B2 PdCu in Pm-3m, no. 221, -2.4% biaxial strain in the (001) plane
functional: MEAM (force field)
average volume per atom: 12.7 Å³/atom
lab value: unstrained PdCu (Pm-3m): volume 13.34 Å³/atom (diffraction)

Rb2PbCl6 in Fm-3m, no. 225
functional: MACE-MPA-0 (machine-learned potential)
average volume per atom: 33.2 Å³/atom
lab value: volume 29.63 Å³/atom (diffraction)

GaBAs2 in R3m, no. 160, +2.4% biaxial strain in the (0001) plane
functional: GGA-PBEsol
average volume per atom: 18.7 Å³/atom

cubic BAs in F-43m, no. 216, at 7.5 GPa
functional: GGA-PBE
average volume per atom: 13.2 Å³/atom
lab value: BAs (F-43m) at ambient pressure: volume 13.63 Å³/atom (diffraction)

Ga2AlNAs2 in I-4m2, no. 119, +2% biaxial strain in the (001) plane
functional: PET-OMAD-S+D3(BJ) (machine-learned potential)
average volume per atom: 18.2 Å³/atom

Cs2AuSbCl6 in Fm-3m, no. 225
functional: r²SCAN
average volume per atom: 30.5 Å³/atom

ScInN2 in R-3m, no. 166
functional: PET-OMAD-S (machine-learned potential)
average volume per atom: 11.8 Å³/atom

CaF2 in Fm-3m
functional: r²SCAN
average volume per atom: 13.4 Å³/atom
lab value: volume 13.59 Å³/atom (298 K, diffraction)

NiRu in P4/mmm, no. 123
functional: GGA-PBEsol
average volume per atom: 11.9 Å³/atom

fluorite-type PtAl2 in Fm-3m, no. 225
functional: GGA-PBE
average volume per atom: 17.6 Å³/atom
lab value: volume 17.20 Å³/atom (diffraction)

α-CuGaO2, +2.4% uniaxial strain along [0001]
functional: DFT-LDA
average volume per atom: 10.8 Å³/atom
lab value: unstrained CuGaO2 (R-3m): volume 11.32 Å³/atom (diffraction)

B1 SrS, -0.75% biaxial strain in the (001) plane
functional: SevenNet-0 (machine-learned potential)
average volume per atom: 27.6 Å³/atom
lab value: unstrained SrS (Fm-3m): volume 27.27 Å³/atom (diffraction)

rock-salt NaCl in Fm-3m
functional: GGA-PBE
average volume per atom: 23.2 Å³/atom
lab value: volume 22.19 Å³/atom (diffraction)

MoRuNiAl in P4mm, no. 99
functional: GGA-PBEsol
average volume per atom: 13.1 Å³/atom

Li3Sb in Fm-3m, no. 225, +1.6% uniaxial strain along [110]
functional: PET-OMat-S+D3(BJ) (machine-learned potential)
average volume per atom: 16.2 Å³/atom
lab value: unstrained Li3Sb (Fm-3m): volume 17.64 Å³/atom (diffraction)

AlBN2 in P3m1, no. 156, -1.2% biaxial strain in the (10-10) plane
functional: AM05
average volume per atom: 8.1 Å³/atom

PdCuSn2 in P-3m1, no. 164
functional: PET-OMat-S (machine-learned potential)
average volume per atom: 20.0 Å³/atom

SnPbTe2 in P4/mmm, no. 123
functional: WC
average volume per atom: 32.8 Å³/atom

NaNGeO in R3m
functional: MACE-MPA-0 (machine-learned potential)
average volume per atom: 20.6 Å³/atom

AlB2-type ScB2 in P6/mmm, no. 191
functional: GGA-PBEsol
average volume per atom: 9.9 Å³/atom
lab value: volume 10.08 Å³/atom (diffraction)

LiF in Fm-3m, at 10 GPa
functional: GGA-PBEsol
average volume per atom: 7.2 Å³/atom
lab value: LiF (Fm-3m) at ambient pressure: volume 8.17 Å³/atom (diffraction)

Li8SnO6 in R-3, no. 148
functional: DFT-LDA
average volume per atom: 8.6 Å³/atom
lab value: volume 8.77 Å³/atom (diffraction)

CsCl-type CsBr, at 2 GPa
functional: r2SCAN+D3(BJ)
average volume per atom: 35.9 Å³/atom

GaAs, at 3 GPa
functional: GFN1-xTB (tight binding)
average volume per atom: 22.9 Å³/atom
lab value: GaAs (F-43m) at ambient pressure: volume 22.59 Å³/atom (diffraction)

rock-salt LiBr in Fm-3m, no. 225
functional: GGA-PBEsol
average volume per atom: 19.8 Å³/atom
lab value: volume 20.81 Å³/atom (diffraction)

K3AgCl4 in Pm-3m
functional: GGA-PBE
average volume per atom: 29.2 Å³/atom

MgZn2O3 in I4/mmm, no. 139, -1.5% uniaxial strain along [001]
functional: rigid-ion Morse (force field)
average volume per atom: 9.1 Å³/atom

Al2Ir in P4/mmm
functional: PW91
average volume per atom: 17.5 Å³/atom

Y3GaN4 in P-4m2, no. 115
functional: GGA-PBEsol
average volume per atom: 16.0 Å³/atom

Ti2ZrC3 in P-3m1
functional: r²SCAN
average volume per atom: 11.1 Å³/atom

WTiN in Pmn21, no. 31
functional: PET-OMat-S (machine-learned potential)
average volume per atom: 12.2 Å³/atom

ZrMoN in P3m1, no. 156
functional: MACE-MPA-0 (machine-learned potential)
average volume per atom: 13.9 Å³/atom